{"compound": "Co2NiAl", "space_group": "Fm-3m", "system": "+1.6% uniaxial strain along [111]", "method": "vdW-DF-C09", "calculated energy band gap [eV]": 0.0}
{"compound": "NaGaTe2", "space_group": "Cccm", "method": "GGA-PBEsol", "calculated energy band gap [eV]": 0.2}
{"compound": "C4H12Br6O4Ta2", "space_group": "P-1", "system": "-3% biaxial strain in the (001) plane", "method": "DD-RSH-CAM", "calculated energy band gap [eV]": 5.0}
{"compound": "Lu2SSe2", "space_group": "Immm", "method": "CAM-B3LYP", "calculated energy band gap [eV]": 4.6}
{"compound": "Ta5Mn4Ni", "space_group": "P4/mmm", "system": "at 16 GPa", "method": "LDA", "calculated energy band gap [eV]": 0.0}
{"compound": "ReSeTe", "system": "2D sheet", "method": "rev-vdW-DF2", "calculated energy band gap [eV]": 0.0}
{"compound": "Pt5LiAg2", "space_group": "I4/mmm", "system": "-1.5% biaxial strain in the (001) plane", "method": "r²SCAN", "calculated energy band gap [eV]": 0.0}
{"compound": "Sc5Bi4Te", "space_group": "Immm", "system": "on the lattice of Sc5Bi4Se", "method": "r²SCAN", "calculated energy band gap [eV]": 0.0}
{"compound": "In3GaPAs3", "space_group": "Cm", "system": "-2% biaxial strain in the (001) plane", "method": "GW (G0W0 from r2SCAN)", "calculated energy band gap [eV]": 0.7}
{"compound": "Sr2SnF8", "space_group": "C2/m", "method": "DD-r2SCANH", "calculated energy band gap [eV]": 10.2}
{"compound": "cinnabar (HgS)", "space_group": "P3221", "system": "at 1 GPa", "method": "HSE06+D3", "calculated energy band gap [eV]": 2.3, "expt.": "HgS (red HgS, P3121) at ambient pressure: band gap = 2.1 eV"}
{"compound": "ordered SnSe1.5Te0.5", "space_group": "P-6m2", "system": "on the lattice of Ti2Se3Te", "method": "HSE06", "calculated energy band gap [eV]": 0.0}
{"compound": "Hg2Zn4SSe5", "space_group": "Cm", "method": "HSE06", "calculated energy band gap [eV]": 1.4}
{"compound": "La3Y2AlO9", "space_group": "P3m1", "method": "r²SCAN", "calculated energy band gap [eV]": 3.2}
{"compound": "Cd3ZnSe3Te", "space_group": "Pm", "method": "GW (G0W0 from PBEsol)", "calculated energy band gap [eV]": 1.3}
{"compound": "Hf4MoGa", "space_group": "P4/mcc", "system": "on the lattice of Hf4FeGa", "method": "HISS+SOC", "calculated energy band gap [eV]": 0.0}
{"compound": "C8H20Cu2I2N4S4", "space_group": "P-1", "system": "at 2 GPa", "method": "mBEEF", "calculated energy band gap [eV]": 2.2}
{"compound": "Cs2KRbMg2Cd2Sb4", "space_group": "Fmm2", "system": "+1.2% uniaxial strain along [100]", "method": "M11", "calculated energy band gap [eV]": 4.8}
{"compound": "La2SiO5", "space_group": "C2/c", "method": "AM05", "calculated energy band gap [eV]": 4.2, "expt.": "La2SiO5 (P21/c): optical gap = 4.94 eV (undoped, indirect-allowed Tauc plot, diffuse reflectance)"}
{"compound": "ε-TaN", "space_group": "P-62m", "system": "+1% uniaxial strain along [1-100]", "method": "LDA", "calculated energy band gap [eV]": 0.0, "expt.": "unstrained TaN (ε, hexagonal, P-62m): band gap = 0 eV (a metal, no gap)"}
{"compound": "Pr2Fe2O3Se2", "space_group": "I4/mmm", "system": "-3% biaxial strain in the (001) plane", "method": "GGA-PBEsol", "calculated energy band gap [eV]": 0.0}
{"compound": "spinel CdGa2O4", "system": "at 4 GPa", "method": "GW (G0W0 from PBE)", "calculated energy band gap [eV]": 3.3, "expt.": "CdGa2O4 (Fd-3m) at ambient pressure: band gap = 3.5 eV (powder, diffuse reflectance)"}
{"compound": "Ta2Ti2S6TeSe", "space_group": "Cm", "method": "HSE06", "calculated energy band gap [eV]": 0.0}
{"compound": "Al5Ga3N4As4", "space_group": "Cm", "method": "r²SCAN", "calculated energy band gap [eV]": 0.0}
{"compound": "SeS2", "space_group": "P-3m1", "method": "SCAN", "calculated energy band gap [eV]": 0.8}
{"compound": "TaWMo4CuIr", "space_group": "Pmm2", "system": "+3% biaxial strain in the (010) plane, other dimensions held", "method": "HSE06", "calculated energy band gap [eV]": 0.0}
{"compound": "SrAlB2O6", "space_group": "R-3", "method": "AM05", "calculated energy band gap [eV]": 0.0}
{"compound": "BaSr3O8", "space_group": "Fmmm", "system": "-2% uniaxial strain along [001]", "method": "HSE06", "calculated energy band gap [eV]": 4.2}
{"compound": "Kr", "space_group": "Im-3m", "system": "at 1.5 GPa", "method": "HSE06+D3", "calculated energy band gap [eV]": 8.8, "expt.": "Kr (solid, Fm-3m) at ambient pressure: band gap = 11.7 eV (20 K, optical absorption)"}
{"compound": "MgIrRuMnC", "space_group": "Pmmm", "method": "r²SCAN", "remark": "not the ground state", "calculated energy band gap [eV]": 0.0}
{"compound": "MnFeGe2", "space_group": "P4/mmm", "system": "-2.25% biaxial strain in the (100) plane", "method": "N12", "remark": "doubtful: the cell isn't fully relaxed", "calculated energy band gap [eV]": 0.0}
{"compound": "NbCoCu4", "space_group": "F-43m", "system": "+1.5% biaxial strain in the (001) plane", "method": "HSEsol", "calculated energy band gap [eV]": 0.0}